First-principles data

We ran r2SCAN+rVV10 on Ra2Pt [R3m] and found that its volume is 47.0 Å³ per atom.

When ZrGaAlGe [I-4m2] is calculated with r²SCAN, the volume is 17.2 Å³ per atom.

When MnV2O3 [Cmcm] is calculated with r²SCAN, the volume is 10.0 Å³ per atom.

We ran r²SCAN on Sc6B8NCl [R3m] and found that its volume is 11.2 Å³ per atom.

When Ca5Pd2As [I4/mcm] is calculated with r²SCAN, the volume is 26.2 Å³ per atom.

When Hf4Cu3Bi [I4/mmm] is calculated with r²SCAN, the volume is 19.9 Å³ per atom.

When Mg2Pt3O6(OH)4 [R-3] is calculated with r²SCAN, the volume is 14.0 Å³ per atom.

When Li2Ta5Os3Ir3Al2Sn3 [C2] is calculated with r²SCAN, the volume is 16.6 Å³ per atom.

We ran r²SCAN on NaO2 [Cmce] and found that its volume is 12.7 Å³ per atom. In experiments on NaO2 (Pnnm), the volume is 13.53 Å³/atom (diffraction).

When GaSnBi [I4mm] is calculated with r2SCAN+rVV10, the volume is 25.3 Å³ per atom.

When CuBe2GaTe4 [I-4] is calculated with r2SCAN+rVV10, the volume is 24.5 Å³ per atom.

When Hg26O25(O3) [C2] is calculated with HSE, the volume is 18.4 Å³ per atom.

When Mg2CdSb2 [Ibca] is calculated with r2SCANh, the volume is 29.8 Å³ per atom.

When MgZrN2 [P3m1] is calculated with r²SCAN, the volume is 12.7 Å³ per atom.

We ran r²SCAN on Mn2WSi [Fm-3m] and found that its volume is 11.9 Å³ per atom.

When NaLiSiB3 [R-3m] is calculated with r2SCAN+rVV10, the volume is 13.0 Å³ per atom.

When TaS2 [P63mc] is calculated with optB86b-vdW, the volume is 19.5 Å³ per atom. In experiments on TaS2 (Fmm2), the volume is 35.06 Å³/atom (diffraction).

When MnAuS2 [R-3m] is calculated with r²SCAN, the volume is 20.1 Å³ per atom.

We ran r2SCANh on In8Ga6AlMoF32 [P2/m] and found that its volume is 15.9 Å³ per atom.

When InGeSe3 [P-31m] is calculated with r2SCAN+rVV10, the volume is 25.6 Å³ per atom.

When KCa2La2Fe2TiSbO12 [P-1] is calculated with r²SCAN, the volume is 13.7 Å³ per atom.

We ran HSE on KCuIr2S4 [P-3m1] and found that its volume is 19.2 Å³ per atom.

We ran r2SCAN+rVV10 on RhIrSnTe [Pmn21] and found that its volume is 18.7 Å³ per atom.

When Ti4AlC3 [P63/mmc] is calculated with r²SCAN, the volume is 12.0 Å³ per atom.